DFT results

Calculations on Sr4As2O (I4/mmm) with GGA-PBEsol yield a cell volume per atom of 26.9 Å³ per atom. Calculations on β′-TiNi2Al with r²SCAN yield a cell volume per atom of 12.5 Å³ per atom. With r²SCAN, we obtain for GaAlN2 (P3m1) a cell volume per atom of 10.9 Å³ per atom. Calculations on Ba2ZrSnO6 (P4/mmm) (at p = 3 GPa) with rigid-ion Morse (force field) yield a cell volume per atom of 14.2 Å³ per atom. Calculations on MnFe6Co (P4/mmm) (P4/mmm site ordering, fraction of unlike pairs = 0%) with GGA-PBE yield a cell volume per atom of 11.4 Å³ per atom. With LDA, we obtain for Sr2PbSnO6 (Fm-3m) a cell volume per atom of 14.1 Å³ per atom. With PET-OMAD-S (machine-learned potential), we obtain for LuInSn (Imma) a cell volume per atom of 24.6 Å³ per atom. As measured, GaSe (P63mc) has a volume of 24.41 Å³/atom (diffraction). With PET-MAD-S 1.6+D3(BJ) (machine-learned potential), we obtain for δ-gallium monoselenide a cell volume per atom of 24.4 Å³ per atom. Calculations on Zn7CdS8 (P3m1) with MACE-MPA-0 (machine-learned potential) yield a cell volume per atom of 21.0 Å³ per atom. As measured, Zn3P2 (P42/nmc) at ambient pressure has a volume of 18.59 Å³/atom (diffraction). With r²SCAN, we obtain for trizinc diphosphide (Zn3P2) (Ia-3) (at p = 15 GPa) a cell volume per atom of 15.8 Å³ per atom. With LDA, we obtain for zinc-blende SiGe (F-43m) ((110) biaxial strain, ε = +1.2%) a cell volume per atom of 21.0 Å³ per atom. Calculations on Cd2SeTe (P-4m2) with r²SCAN yield a cell volume per atom of 32.0 Å³ per atom.